Calculated properties

With r2SCAN+D3(BJ), we obtain for LuNbO₄ [No. 125] (remark: doubtful) a hole effective mass (harmonic mean over directions) of 6.206 m0.
With PBEsol, we obtain for RbSnInCl6 [P312] an enthalpy of formation of -1.34 eV/atom.
Calculations on In₂Ga₂AsP₃ [No. 6] with SOGGA yield an atomic volume of 23.0 Å^3/atom.
Calculations on Hf2S [P63/mmc] (+2.4% uniaxial strain along [11-20]) with HSE06 (remark: without LO-TO splitting) yield a highest Γ-point phonon frequency of 322 cm-1.
Calculations on ReSSe [C2/m] with LDA yield an average DOS within approximately ±0.2 eV of the Fermi level of 0.726 states/eV per atom.
In experiments on unstrained Ta2Se (P4/nmm), the volume is 18.67 Å³/atom (diffraction). With HSE06+D3(BJ), we obtain for Ta₂Se [No. 129] (+2% biaxial strain parallel to (001)) an atomic volume of 17.7 Å^3/atom.
Calculations on Cd6PbTe7 [R3m] with r²SCAN yield an enthalpy of formation of -0.52 eV/atom.
Calculations on Mn₂FeSn [No. 216] with PET-OMat-S (machine-learned potential) yield a lowest zone-center optical phonon frequency (negative if imaginary) of 189.6 cm-1.
With PBEsol, we obtain for NbZn₂Mg [No. 123] a room-temperature resistivity of 13.6 micro-ohm cm.
With SCAN+rVV10, we obtain for BaCaN₁₂ [No. 6] an atomic volume of 14.2 Å^3/atom.
Measurements on ZrN (Fm-3m) find a volume of 11.99 Å³/atom (diffraction). With PBEsol, we obtain for ZrN [No. 189] an atomic volume of 12.9 Å^3/atom.
Calculations on InBiTe₂ [No. 12] with r²SCAN yield a VRH shear modulus G of 8.52 GPa, a Young's modulus (Voigt–Reuss–Hill average) of 23.29 GPa, a highest zone-center phonon frequency of the computed cell of 159.0 cm-1, a VRH Poisson's ratio of 0.367, a longitudinal sound velocity vl (polycrystalline) of 2.536 km s⁻¹ and a transverse sound velocity vt of the polycrystalline aggregate of 1.162 km s⁻¹.